Computed values

## trigonal ZrGe2O6 (space group P-31m, No. 162)
DFT-LDA results
G_VRH: 125.5 GPa
isotropic Young's modulus in the Voigt–Reuss–Hill (VRH) scheme: 321.6 GPa
second-order elastic constant C11: 431.3 GPa
second-order elastic constant C12: 181.9 GPa
second-order elastic constant C13: 169.5 GPa

## hexagonal PuCl3 (space group P63/m, No. 176), +4.5% (0001) biaxial strain
SOGGA results
volume: 24.5 Å3/atom
experiment: unstrained PuCl3 (P63/m): volume 24.99 Å³/atom (diffraction)